First-principles data

With PBE, we obtain for MoAs [I41md, #109] ((001)-plane biaxial strain: -1%) a volume of 16.4 Å3/atom. With PBEsol, we obtain for MnP-type NiSi [Pnma] a volume of 11.8 Å3/atom. In the lab, it shows a volume of 12.15 Å³/atom (diffraction).